Au4SnSb (P4mm) by HSE06 hybrid DFT → formation energy -0.02 eV atom⁻¹
C6H2Cl2Te4 (P21/c) by rVV10 → density 3.913 g/cm^3, mean NN distance 1.650 angstrom, lattice constant a 9.157 angstrom, b 5.800 angstrom, lattice parameter c 11.92 angstrom, angle β between the conventional lattice vectors a and c 118.5 °
Cu4MnY2As3 (P-4m2, #115) by GGA-PBEsol → V/N 16.2 A^3/atom
BiMgKI6 (P312, #149), pressure: 3 GPa by GGA-PBEsol → computed band gap E_g 2.52 eV
C10H8N2S2 (P2_1/c, #14) by r2SCAN+D3(BJ) → computed minimum direct band gap 3.217 eV
PbAl2MgO6 (R3, #146) by MACE-MPA-0 (machine-learned potential) → isotropic shear modulus μ (Hill approximation) 83.63 GPa, Young's modulus (Voigt–Reuss–Hill average) 214.1 GPa, elastic stiffness coefficient c11 320.1 GPa, elastic stiffness coefficient c12 132.1 GPa, elastic stiffness coefficient c13 85.00 GPa, elastic stiffness coefficient c33 242.8 GPa
C44H34N2S6 (P-1, #2) by rMGGAC (remark: doubtful: the gap is so narrow that the bands may be inverted) → hole effective mass (harmonic mean over directions) 0.274 m_e
ZnCo2Lu3 (P4/mmm, #123) by GGA-PBEsol → average DOS within approximately ±0.2 eV of the Fermi level 0.567 states/eV per atom, spin polarisation near the Fermi level 9.55 %, isotropic shear modulus μ (Hill approximation) 52.30 GPa, Young's modulus (Voigt–Reuss–Hill average) 132.5 GPa, elastic stiffness coefficient c11 177.2 GPa, elastic stiffness coefficient c12 51.27 GPa
hexagonal iron monogermanide (P6/mmm, #191), uniaxial strain ε = +0.8% along [11-20] by rMS-RPBEl → net magnetic moment μ 0.71 μ_B/atom; vs experiment: FeGe (P213): net moment 0.5 μB/atom (on a bulk sample)
GaTi4C3 (P6_3/mmc, #194), -1% (0001) biaxial strain by r2SCAN meta-GGA → strain component in the direction normal to (0001) 0.492 %
neptunium (P4/nmm, #129) by v2-sregTM → average DOS within approximately ±0.2 eV of the Fermi level 1.994 states/eV per atom
CuNpPO (P4/nmm, #129), uniaxial strain ε = +0.8% along [001] by HSE06 hybrid DFT → computed band gap E_g 0.00 eV